Calculated properties

Calculations on CuInSe2 (P-4m2) with r²SCAN yield a volume of 24.6 Å³ per atom. When CuInSe2 (I-42d) is measured, the volume is 24.29 Å³/atom (diffraction).
Calculations on rock-salt SnSe (Fm-3m) with AM05 yield a volume of 26.4 Å³ per atom. Experiment gives SnSe (Fm-3m) a volume of 27.27 Å³/atom (diffraction).
With PBE+U, we obtain for 6H-FeRu2Ba3O9 a volume of 13.6 Å³ per atom.
With r2SCAN+D3(BJ), we obtain for β-yttrium disilicate (+1.5% uniaxial strain along [010]) a volume of 13.0 Å³ per atom. As measured, unstrained Y2Si2O7 (C2/m) has a volume of 12.91 Å³/atom (100 K, diffraction).
Calculations on CoGe2 (cobalt digermanide) (Cmce, #64) with GGA-PBEsol yield a volume of 14.0 Å³ per atom.
Calculations on Ga5InAs6 (P3m1, #156) (-1% uniaxial strain along [0001]) with GFN1-xTB (tight binding) yield a volume of 24.1 Å³ per atom.
With GGA-PBEsol, we obtain for Nb5ZrN6 (P-6m2, #187) a volume of 10.6 Å³ per atom.
With r²SCAN, we obtain for ordered Ge0.875Si0.125 (P3m1, #156) a volume of 22.5 Å³ per atom.
Calculations on ordered W0.5Mo0.5SSe (P-6m2, #187) (+1% biaxial strain in the (0001) plane) with PET-OMat-S+D3(BJ) (machine-learned potential) yield a volume of 18.9 Å³ per atom.
With PET-OMat-S (machine-learned potential), we obtain for Bh-ordered PtCo (at 4 GPa) a volume of 13.3 Å³ per atom. Experiment gives PtCo (P4/mmm) at ambient pressure a volume of 13.34 Å³/atom (diffraction).
With PET-OMAD-S+D3(BJ) (machine-learned potential), we obtain for ordered GaSe0.75S0.25 (P3m1, #156) (-1.5% biaxial strain in the (0001) plane) a volume of 21.7 Å³ per atom.
Calculations on SrHF (strontium hydride fluoride) (F-43m, #216) with LAK yield a volume of 16.6 Å³ per atom.